PBE+D3(BJ) gives NbW3S8 (#25) a volume of 17.6 Å3/atom.
DFT-PBEsol gives GaAlP2 (#156) a volume of 20.3 Å3/atom.
DFT-PBEsol gives Ga3NO3 (#176) ((10-10) biaxial strain, ε = +1.2%) a volume of 13.2 Å3/atom.
DFT-PBEsol gives MgZn7O8 (#8) (+3% strain applied along the [100] axis) a volume of 12.0 Å3/atom.
rigid-ion Morse (force field) predicts that Sn2GeSiO8 (#35) (-1.5% strain applied along the [001] axis) has a volume of 10.3 Å3/atom.
GFN1-xTB (tight binding) predicts that WZ GaAs has a volume of 24.1 Å3/atom. Experimentally, GaAs (F-43m) has a volume of 22.59 Å³/atom (diffraction).
DFT (LDA) gives BaSrTi2O6 (Pmm2) (at 3 GPa) (remark: doubtful) a volume of 11.7 Å3/atom.
DFT (LDA) gives Si2GeSn (#156) (+3% strain applied along the [11-20] axis) a volume of 23.8 Å3/atom.
vdW-DF-cx gives LiSnBi (#216) a volume of 31.9 Å3/atom.
DFT-PBE gives Lu2C2O7 (#12) a volume of 10.7 Å3/atom.
MACE-MPA-0 (machine-learned potential) predicts that SnGe2SiS5 (#8) has a volume of 22.4 Å3/atom.
PBE+U predicts that LiCrMn3O8 (#160) has a volume of 11.0 Å3/atom.
revPBE predicts that MnTe (#194) (remark: doubtful: it relaxed to a cell whose proportions differ from the given one's by over 8%) has a volume of 23.9 Å3/atom. Experimentally, MnTe (Fm-3m) has a volume of 26.73 Å³/atom (diffraction).
DFT-PBEsol predicts that Li4TeSeO8 (#38) has a volume of 11.4 Å3/atom.
PBE+U predicts that CuCrO2F2 (#11) has a volume of 12.0 Å3/atom.
PET-OMat-S (machine-learned potential) gives NiSi (#59) (+3.6% strain applied along the [010] axis) a volume of 11.6 Å3/atom. Experiment gives unstrained NiSi (Pnma) a volume of 12.15 Å³/atom (diffraction).
DFT-r2SCAN predicts that In4Ga3P3Sb4 (Cm) (at 1.5 GPa) has a volume of 27.5 Å3/atom.
PET-OMAD-S (machine-learned potential) predicts that Ag2TaNbS6 (#83) (at p = 6 GPa) has a volume of 18.5 Å3/atom.
PET-OMAD-S (machine-learned potential) gives wurtzite CdTe a volume of 34.3 Å3/atom. As measured, CdTe (F-43m) has a volume of 34.01 Å³/atom (diffraction).
DFT-PBE gives Pt6ZnSn (#123) (+1.2% strain applied along the [001] axis) a volume of 16.0 Å3/atom.
DFT-PBE predicts that Ag6InSn (#123) ((100) biaxial strain, ε = +2%) has a volume of 19.4 Å3/atom.
DFT-PBEsol predicts that Ti2Pt2S7Se (#8) has a volume of 19.1 Å3/atom.
DFT-r2SCAN predicts that TiO2 (P3221) has a volume of 19.7 Å3/atom. Experimentally, TiO2 (P42/mnm) has a volume of 10.41 Å³/atom (diffraction).
SevenNet-0 (machine-learned potential) gives Ba2ZrTiO6 (#123) a volume of 14.3 Å3/atom.
PET-OMat-S (machine-learned potential) gives TiV2NbO8 (Cmmm) (-0.5% biaxial strain in the (001) plane) a volume of 11.0 Å3/atom.
AM05 gives MgZnO2 (#26) (+2% strain applied along the [100] axis) a volume of 12.1 Å3/atom.
PET-MAD-S 1.6 (machine-learned potential) predicts that NbMo3N4 (#187) (ordered P-6m2 structure with 12% unlike-atom pairs) has a volume of 10.2 Å3/atom.
SevenNet-l3i5 (machine-learned potential) predicts that Hf2ZrGeO8 (#25) has a volume of 11.2 Å3/atom.
DFT-PBEsol gives Cu3TaAs2I2 (#35) a volume of 23.8 Å3/atom.
DFT (LDA) predicts that Y2ScAlN4 (#166) ((10-10) biaxial strain, ε = +0.5%) has a volume of 11.8 Å3/atom.
PBE+U predicts that V6Ag3O13 (#12) has a volume of 12.1 Å3/atom.
DFT-PBEsol predicts that HfZr2GeO8 (I-4) (-0.5% biaxial strain in the (001) plane) has a volume of 10.7 Å3/atom.